Calculated properties

crystal & symmetry & case & observed & functional & remark & result \\
\hline
ScTaCO & P-6m2 & B substituting for C, 1 in 8 & - & GGA-PBEsol & - & lattice constant a 3.121 Å; lattice constant c 10.78 Å; mean distance from the doped site to its 6 nearest neighbours 2.221 Å; change in volume per atom 0.837 % \\
SnGeO4 & Cmmm & - & - & GGA-PBEsol & - & lattice constant a 6.449 Å; lattice constant b 6.561 Å; lattice constant c 3.061 Å; density 6.548 g/cm³; mean distance to the nearest neighbour 1.928 Å; shortest distance between two atoms 1.881 Å \\
hexagonal platinum silicide (Pt$_2$Si$_3$) & P6$_3$/mmc & Zn$_\text{Pt}$, 1 in 12 & - & GGA-PBE & - & lattice constant a 3.950 Å; lattice constant c 12.09 Å; mean distance from the doped site to its 8 nearest neighbours 2.594 Å; change in volume per atom 0.413 % \\
lanthanum iron phosphide (LaFe$_2$P$_2$) & - & (101) surface slab, about 7 Å thick (on the ordered crystal's own axes) & - & GGA-PBEsol & doubtful & lattice constant a 3.785 Å; lattice constant b 11.32 Å; mean distance to the nearest neighbour 2.343 Å; height between the outermost atoms 6.046 Å \\
orthorhombic cesium lanthanum silicide (CsLaSi$_4$) & C222$_1$ & K$_\text{Cs}$, 25% K & - & GGA-PBEsol & - & lattice constant a 9.203 Å; lattice constant b 9.512 Å; lattice constant c 6.440 Å; mean distance from the doped site to its 20 nearest neighbours 3.672 Å; change in volume per atom -1.453 % \\
rhombohedral LiNbO$_3$ & R3c & - & a = 5.146, c = 13.859 Å (ferroelectric R3c, single crystal, hexagonal setting, single-crystal XRD), density 4.64 g/cm³ (298 K) & GGA-PBEsol & - & lattice constant a 5.132 Å; lattice constant c 13.82 Å; density 4.672 g/cm³; mean distance to the nearest neighbour 1.916 Å; mean distance from Li to its 6 nearest neighbours 2.143 Å \\
Hf4S2Se3Te3 & P3m1 & - & - & PBE+D3(BJ) & - & lattice constant a 3.744 Å; lattice constant c 24.89 Å \\
orthorhombic Ti-Ta-Mo compound TiTaMo$_4$ & Amm2 & Nb$_\text{Ti}$, 1 in 6 & - & GGA-PBE & - & lattice constant a 4.490 Å; lattice constant b 3.194 Å; lattice constant c 13.56 Å; mean distance from the doped site to its 14 nearest neighbours 2.953 Å; change in volume per atom 0.328 % \\
rhombohedral ordered GaP$_{0.25}$As$_{0.75}$ & R3m & Zn$_\text{Ga}$ (site 1 of 4), 6.25% Zn & - & GGA-PBEsol & - & lattice constant a 3.952 Å; lattice constant c 38.92 Å; mean distance from the doped site to its 4 nearest neighbours 2.407 Å; change in volume per atom -0.318 % \\
monoclinic gallium aluminum sulfide (GaAlS$_3$) & C2/m & - & - & GGA-PBEsol & - & lattice constant a 15.48 Å; lattice constant b 3.629 Å; lattice constant c 6.985 Å; density 3.347 g/cm³; mean distance to the nearest neighbour 2.289 Å; β of the conventional cell 102.7 ° \\
rhombohedral ordered GeTe$_{0.25}$Se$_{0.75}$ & R3m & - & - & GGA-PBEsol & - & lattice constant a 7.967 Å; lattice constant c 10.04 Å \\
hexagonal sodium copper arsenide (NaCuAs) & P6$_3$/mmc & - & - & r²SCAN & - & lattice constant a 3.984 Å; lattice constant c 8.896 Å \\